DFT results

Task: estimate the rVV10 result for ordered Ga0.5Al0.5BP2 [Pmm2].
Answer: heat of formation 0.10 eV per atom

Q: What does PBEsol give for GeSi2N4 [Pm] (+3% uniaxial strain along [010], other dimensions held)?
A: The calculated smallest valence-to-conduction band gap at the same k-point is 3.415 eV.

Q: What does PBEsol0 give for ferroelectric orthorhombic HfO2?
A: The calculated smallest valence-to-conduction band gap at the same k-point is 6.982 eV.
As measured, HfO2 (monoclinic, P21/c) has a smallest direct gap of 5.61 eV (powder, 300 K, diffuse reflectance).

Q: What does PBEsol give for Ca3TiCAs2 [P-6m2] (at 4 GPa) (remark: not the ground state)?
A: The density of states N(E) averaged over approximately EF ± 0.2 eV is 0.557 states/eV per atom, the degree of spin polarisation around EF is 5.32 % and the largest local magnetic moment (spin contribution) is 0.838 μ_B.

Task: estimate the LDA result for ordered ZnS0.8Se0.2 [I-4m2].
Answer: electron band mass 0.14 m₀

Task: estimate the PBE result for WC-type TaN.
Answer: lowest zone-centre optic mode frequency (negative when imaginary) 509.8 cm^-1

Q: What does PBEsol give for Na2AlBZrO6 [R3m]?
A: The calculated E_gap is 3.07 eV.

Task: estimate the r2SCAN+rVV10 result for Sn3BrI5 [P3m1] (on the lattice of Ge3BrI5).
Answer: calculated E_gap 1.53 eV

Task: estimate the PBE result for LuTaO4 [P2/c].
Answer: minimum nearest-neighbour distance for Ta 1.900 Å

Q: What does PBE give for ordered Zr0.5Hf0.5O2 [P2/c]?
A: The volume is 14.5 Å^3/atom.

Task: estimate the r2SCAN result for Pb2TiSnO6 [I4mm].
Answer: calculated E_gap 2.94 eV

Q: What does GW (G₀W₀@PBE) give for InGaAlN3 [P3m1] (+1.5% biaxial strain in the (11-20) plane)?
A: The calculated smallest valence-to-conduction band gap at the same k-point is 2.208 eV.

Task: estimate the r2SCAN result for Ca3SiS [Imma].
Answer: volume 28.3 Å^3/atom

Q: What does r2SCAN give for Sc3AlN4 [I4/mmm] (-0.5% biaxial strain in the (001) plane)?
A: The volume is 10.7 Å^3/atom.

Task: estimate the GLLB-SC result for Sc3GaO6 [R3] (at 4 GPa).
Answer: calculated smallest valence-to-conduction band gap at the same k-point 7.888 eV

Q: What does PBEsol give for Pb3Sb [Pm]?
A: The lowest zone-centre optic mode frequency (negative when imaginary) is 14.21 cm^-1.